Computed values

We ran DFT-PBEsol on GeGa2Te4 (space group No. 119) (at 3 GPa) and found that its volume is 25.1 Å³/atom.
We ran PET-OMat-S (machine-learned potential) on Fe4PtNi3 (space group No. 139) and found that its formation energy is -0.10 eV/atom.
When ReO3-type WO3 (-1% biaxial strain in the (001) plane) is calculated with PET-OMAD-S (machine-learned potential), the energy relative to the unstrained cell is 5.807 meV/atom and the mean in-plane stress, positive in tension is -6.937 GPa.
When Ti3GeO8 (space group No. 156) (-1% biaxial strain in the (11-20) plane) is calculated with DFT-PBEsol, the strain normal to the (11-20) plane is 1.365 %.
We ran DFT (r2SCAN) on Ge3Si (space group R3m) and found that its formation energy is 0.01 eV/atom.
When cubic MnZrF6 (space group Fm-3m) is calculated with MS2, the net magnetic moment is 0.62 μB/atom.
When CuPF4 (space group No. 65) (at 8 GPa) is calculated with optB88-vdW, the net magnetic moment is 0.03 μB/atom.
When full-Heusler NbFe2Al is calculated with PET-OMat-S (machine-learned potential), the lowest optical phonon at the zone centre (negative if imaginary) is 227.4 cm⁻¹.
We ran PET-OMat-S (machine-learned potential) on Pd3NiGe4 (space group No. 6) (remark: without LO-TO splitting) and found that its highest zone-center phonon frequency is 238 cm-1.
When W2Mo (space group P-3m1) (+1.5% biaxial strain in the (0001) plane) is calculated with DFT-PBEsol, the volume is 15.9 Å³/atom.
We ran PBE+D3(BJ) on ordered InSe0.75S0.25 (space group No. 156) and found that its formation energy is -0.50 eV/atom.
When ZrWN2 (space group No. 187) is calculated with DFT-PBEsol, the computed band gap is 0.00 eV.
Measurements on unstrained TiRu (Pm-3m) find a volume of 14.42 Å³/atom (diffraction). When B2 TiRu (+2% uniaxial strain along [001]) is calculated with DFT-PBE, the volume is 14.8 Å³/atom.
When TaVSe5 (space group Pm) is calculated with DFT-PBE, the mean distance from the Se site to its first shell of neighbours is 2.511 Å.
We ran DFT-PBEsol on KNi2Se2 (space group No. 139) (+2% biaxial strain in the (001) plane, other dimensions held) and found that its lowest optical phonon at the zone centre (negative if imaginary) is 26.35 cm⁻¹.
We ran PBEsol+D3 on CaCdI4 (space group No. 12) (remark: doubtful) and found that its hole mass (harmonic mean over directions) is 0.860 m_e.
When Hf3SnO8 (space group No. 215) is calculated with MACE-MPA-0+D3(BJ) (machine-learned potential), the volume is 11.1 Å³/atom.
When CdNiO2 (space group No. 156) is calculated with DFT-PBEsol, the volume is 13.3 Å³/atom.
We ran PET-MAD-S 1.6 (machine-learned potential) on a two-dimensional crystal of MoSSe and found that its mean in-plane Young's modulus of the sheet is 106.9 N/m.
We ran DFT (LDA) on Mg3Zn3SSe5 (space group No. 8) (+2.25% biaxial strain in the (001) plane, other dimensions held) and found that its hole mass (harmonic mean over directions) is 0.372 m_e, its energy relative to the unstrained cell is 9.842 meV/atom and its mean in-plane stress, positive in tension is 2.847 GPa.
In experiments on ScAlO3 (Pnma), the volume is 9.30 Å³/atom (293 K, diffraction). When ScAlO3 (space group Cm) is calculated with SevenNet-l3i5 (machine-learned potential), the volume is 11.0 Å³/atom.
Measurements on LaMg (Pm-3m) find a volume of 31.29 Å³/atom (diffraction). We ran DFT-PBEsol on B2 LaMg (space group Pm-3m) and found that its volume is 29.8 Å³/atom.
We ran EAM (force field) on W2NiAl5 (space group P4/mmm) and found that its bulk modulus is 122 GPa.
In the lab, Ta2VO6 (P42/mnm) shows a volume of 11.05 Å³/atom (diffraction). When trirutile Ta2VO6 (spins ferromagnetic) is calculated with DFT-PBEsol, the volume is 11.3 Å³/atom.